How well do first-principles methods describe C8H2O4Cl4 (P21/c)?

Volume
- calculated, r²SCAN+rVV10: 13.49 Å³/atom
- experiment: 14.60 Å³/atom (296 K, diffraction)